Cr3Ga [Pm-3n, #223] was studied in DFT-PBEsol, where its volume equals 11.7 Å3/atom. Experiment gives it a volume of 12.58 Å³/atom (diffraction).
A neutral Cu vacancy (site 2 of 2) in Cu3PS4 [Pmn21] (32-atom cell, from the pure elements) was studied in DFT-r2SCAN, where its energy of formation equals 0.51 eV.